C6H10Cl2N2O (P-1): theory against experiment

### Volume
| source | value | notes |
|---|---|---|
| r²SCAN+rVV10 | 9.71 Å³/atom | calculated |
| measured | 10.05 Å³/atom | 190 K, diffraction |